{"formula": "Hf2NbC2N", "sg": "P3m1", "xc": "AM05", "volume [Å³ per atom]": 12}
{"formula": "tetragonal TiInN2", "sg": "#123", "xc": "DFT (LDA)", "theoretical band gap [eV]": 0.0}
{"formula": "hexagonal CdS (cadmium sulfide)", "sg": "#187", "xc": "r²SCAN+rVV10", "remark": "doubtful: so small a gap may close between the k-points", "theoretical band gap [eV]": 0.0, "measured": "CdS (P63mc): band gap = 2.5 eV (298 K)"}
{"formula": "cubic K2AuSbCl6", "sg": "#225", "xc": "HSEsol", "theoretical band gap [eV]": 0.8}
{"formula": "D019 Ti3Sn", "sg": "P63/mmc", "case": "at 12 GPa", "xc": "DFT-PBEsol", "change in volume [%]": -7.753}
{"formula": "ordered Sn0.5Ge0.5S0.5Se0.5", "case": "ultrathin sheet", "xc": "SCAN", "remark": "doubtful", "ionization potential [eV]": 4.8}
{"formula": "orthorhombic HfGeSi2O8", "sg": "#44", "case": "(001)-plane biaxial strain: +2%, cell clamped out of plane", "xc": "GLLB-SC", "mean electron effective mass [electron masses]": 0.41}
{"formula": "rhombohedral Co4NiSi10", "sg": "#166", "xc": "MACE-MPA-0 (machine-learned potential)", "elastic constant C44 [GPa]": 60.19, "Poisson's ratio (Hill average)": 0.337, "longitudinal speed of sound in a polycrystal [km/s]": 7.571, "transverse speed of sound in a polycrystal [km/s]": 3.751, "elastic Debye temperature [K]": 532.6}
{"formula": "LiPt2Sn", "sg": "P63/mmc", "case": "-0.75% biaxial strain in the (0001) plane", "xc": "DFT-PBE", "remark": "doubtful", "density of states within about 0.2 eV of the Fermi level [states/eV per atom]": 0.392}
{"formula": "hexagonal AgAl", "sg": "#187", "case": "+1.6% uniaxial deformation along [0001]", "xc": "SCAN", "density of states within about 0.2 eV of the Fermi level [states/eV per atom]": 0.248, "mean Fermi velocity [10⁵ m/s]": 10.10}
{"formula": "rhombohedral MoCr3Si4", "sg": "#146", "xc": "DFT-PBEsol", "volume [Å³ per atom]": 12}
{"formula": "trigonal selenium", "case": "(0001)-plane biaxial strain: -3.6%, cell clamped out of plane", "xc": "r²SCAN+rVV10", "lowest optical phonon at the zone centre (negative if imaginary) [cm⁻¹]": 124.5}
{"formula": "cubic Mn3Ga", "sg": "#225", "xc": "DFT-PBEsol", "remark": "not the ground state", "net magnetic moment [μB per atom]": 0.7, "measured": "Mn3Ga (cubic D0_3, Fm-3m): saturation moment per atom = 0.133 μB (film, 300 K, on V-buffered MgO, possible atomic disorder)"}
{"formula": "ReSSe", "case": "ultrathin sheet", "xc": "PET-OMat-S (machine-learned potential)", "remark": "without LO-TO splitting", "highest zone-center phonon frequency [cm⁻¹]": 368}
{"formula": "tetragonal SbGa2AlN4", "sg": "#111", "xc": "DFT-PBEsol", "density [g/cm³]": 5.581, "mean distance to the nearest neighbour [Å]": 1.978, "lattice constant a [Å]": 4.695, "lattice constant c [Å]": 4.646, "mean distance from the Sb site to its 4 nearest neighbours [Å]": 2.215}
{"formula": "zinc-blende SiGe", "sg": "F-43m", "xc": "GFN1-xTB (tight binding)", "shear modulus (Hill average) [GPa]": 39.14, "Young's modulus (Hill average) [GPa]": 100.3, "elastic constant C11 [GPa]": 114.4, "elastic constant C12 [GPa]": 57.32, "elastic constant C44 [GPa]": 48.36}
{"formula": "rhombohedral ordered Hg0.5Zn0.5S0.5Se0.5", "sg": "#160", "xc": "DFT-PBE", "lattice constant a [Å]": 4.106, "lattice constant c [Å]": 20.63, "density [g/cm³]": 6.235, "mean distance to the nearest neighbour [Å]": 2.486, "shortest distance from Zn to its first shell of neighbours [Å]": 2.460, "longest distance from Zn to its first shell of neighbours [Å]": 2.467}
{"formula": "BN (boron nitride)", "case": "ultrathin sheet, uniaxial strain εxx = +2.4%, x ∥ shortest lattice vector", "xc": "Tersoff (force field)", "lowest optical phonon at the zone centre (negative if imaginary) [cm⁻¹]": 886.1}
{"formula": "CuAu-ordered Ga2PAs", "sg": "P-4m2", "xc": "WC", "theoretical band gap [eV]": 1.1, "measured": "Ga2PAs (alloy, F-43m): band gap = 2.0 eV (300 K)"}
{"formula": "trigonal ordered Ta0.5Nb0.5P", "sg": "#156", "xc": "DFT (LDA)", "remark": "doubtful", "density of states within about 0.2 eV of the Fermi level [states/eV per atom]": 0.401}
{"formula": "Nb3VCN3", "sg": "Pmm2", "xc": "DFT-PBE", "formation energy [eV per atom]": -0.9}
{"formula": "HfNb3O8", "sg": "C2/m", "xc": "DFT (LDA)", "theoretical band gap [eV]": 0.0}
{"formula": "TaNb2C3", "sg": "P-3m1", "xc": "SevenNet-0 (machine-learned potential)", "lowest optical phonon at the zone centre (negative if imaginary) [cm⁻¹]": 83.43}
{"formula": "Nb2CB", "sg": "R-3m", "case": "on the lattice of Mo2CB", "xc": "DFT (LDA)", "density of states within about 0.2 eV of the Fermi level [states/eV per atom]": 0.369, "mean Fermi velocity [10⁵ m/s]": 5.185}
{"formula": "GaAl2N3", "sg": "P-3m1", "case": "+2.4% biaxial strain in the (0001) plane", "xc": "HSE06@PBE", "theoretical band gap [eV]": 2.9, "measured": "GaAl2N3 (alloy, P63mc): band gap = 4.87 eV (film, optical transmittance and reflectance)"}
{"formula": "SnPtS4", "case": "sheet, +3.6% biaxial strain in its plane", "xc": "DFT-PBE", "theoretical smallest direct gap [eV]": 1.723}
{"formula": "SrFe2ZrO6", "sg": "P4/mmm", "case": "at 3 GPa", "xc": "rigid-ion Morse (force field)", "volume [Å³ per atom]": 11}
{"formula": "monoclinic AgCrO2 (silver chromite)", "sg": "#12", "xc": "PBE+U", "volume [Å³ per atom]": 12, "measured": "AgCrO2 (R-3m): volume = 11.90 Å³/atom (diffraction)"}
{"formula": "MnCoNi6", "sg": "Pmm2", "xc": "DFT-PBE", "lattice constant a [Å]": 4.076, "lattice constant b [Å]": 5.016, "lattice constant c [Å]": 4.363, "density [g/cm³]": 8.675, "mean distance to the nearest neighbour [Å]": 2.474, "shortest distance from Ni to its first shell of neighbours [Å]": 2.445}
{"formula": "rhombohedral ordered Hf0.4Zr0.6O2", "sg": "#166", "case": "biaxial ε∥ = +3%, (0001) plane", "xc": "RPBE", "mean electron effective mass [electron masses]": 0.92}
{"formula": "tetragonal ordered In0.5Sc0.5N", "sg": "#123", "xc": "DFT-PBEsol", "volume [Å³ per atom]": 12}
{"formula": "NbTi2VO8", "sg": "Cmm2", "xc": "PET-OMat-S (machine-learned potential)", "shear modulus (Hill average) [GPa]": 57.88, "Young's modulus (Hill average) [GPa]": 156.6}